Calculations on the (110) surface of BeTe (space group F-43m) (5.9 Å film) with r2SCAN+D4 yield an ionization potential of 5.68 eV. With revPBE+D3, we obtain for the (11-20) facet of InGaZnO4 (space group R3m, no. 160) (5.0 Å thin film) an ionization potential of 5.60 eV. With PBE, we obtain for the (100) facet of Li2CaGeO4 (space group I-42m, no. 121) (12.8 Å thin film) an ionization potential of 6.99 eV. With r2SCAN, we obtain for an atomically thin sheet of BiSbTe3 (space group R3m, no. 160) (layer count 2) (remark: doubtful) an ionization potential of 4.83 eV. With LDA, we obtain for the (010) facet of Si2CGe (space group Cm, no. 8) (6.8 Å thin film) an ionization potential of 5.21 eV. Calculations on the (10-10) facet of wurtzite ZnO (11.2 Å thin film) with PBEsol yield an ionization potential of 5.85 eV. As measured, the (10-10) surface of ZnO (P63mc) has an ionisation energy of 7.82 eV ((10-10) face). With PBEsol, we obtain for an atomically thin sheet of ordered Mo0.25W0.75Se2 an ionization potential of 5.19 eV. Calculations on the (010) facet of LiGaS2 (space group Pna2_1, no. 33) (11.8 Å thin film) with PBE0@PBE yield an ionization potential of 7.52 eV. With LDA, we obtain for the (100) facet of ordered Mg0.5Cd0.5F2 (space group Cmmm, no. 65) (10.4 Å thin film) an ionization potential of 8.29 eV. Calculations on the (110) facet of ordered Na0.5Li0.5Cl (space group P4/mmm, no. 123) (10.7 Å thin film) with PBE yield an ionization potential of 6.74 eV. With PBEsol, we obtain for a neutral Te vacancy in a sheet of WSeTe (36-site supercell) (remark: doubtful) an ionization potential of 5.33 eV. Calculations on the (11-20) facet of HgZnSSe (space group P3m1, no. 156) (6.0 Å thin film) with PBEsol yield an ionization potential of 5.80 eV. With PBE0@PBE, we obtain for an atomically thin sheet of Hf2ZrSe6 (space group C2/m, no. 12) (1-layer-thick film) an ionization potential of 6.24 eV. Calculations on a neutral Te vacancy (3-fold site) in a sheet of Sb2Te3 (under -2% of biaxial strain in its plane, 45-atom cell) with PBE yield an ionization potential of 4.58 eV. With PBE+D3, we obtain for a neutral Se-on-Ga antisite (site 4 of 4) in a sheet of Ga4Se3S (32-atom cell) (remark: doubtful) an ionization potential of 5.46 eV. With r2SCAN0, we obtain for the (11-20) surface of In2GaAl2P5 (space group R3m) (8.0 Å film) an ionization potential of 6.43 eV. Calculations on an atomically thin sheet of 3R-WS2 (layer count 5) with rev-vdW-DF2 (remark: doubtful) yield an ionization potential of 5.05 eV. Measurements on WS2 (R3m) find an ionisation energy of 5.74 eV (film, 1 layer). Calculations on the (010) facet of Ge2N2O (space group Cmc2_1, no. 36) (11.6 Å thin film) with PBEsol yield an ionization potential of 6.66 eV. With PBE+D3(BJ), we obtain for the (110) facet of rutile ZnF2 (13.6 Å thin film) an ionization potential of 8.17 eV. Calculations on the (100) surface of anatase-type SnO2 (space group I41/amd) (6.0 Å film) with HSE06@PBE yield an ionization potential of 7.90 eV. As measured, SnO2 (P42/mnm) has an ionisation energy of 8.6 eV. Calculations on the (100) facet of LiSbTe2 (space group P-42_1m, no. 113) (7.3 Å thin film) with PBEsol yield an ionization potential of 5.07 eV. Calculations on a sheet of PdPtCl4 (space group Pc) (1 layer) with PBE+D3(BJ) (remark: doubtful) yield an ionization potential of 6.31 eV. With r2SCAN, we obtain for the (11-20) facet of In4AlP3Sb2 (space group R3m, no. 160) (8.6 Å thin film) an ionization potential of 5.20 eV. With PBE, we obtain for the (11-20) facet of hexagonal diamond Si (slab thickness 3.8 Å, H-passivated) an ionization potential of 5.65 eV.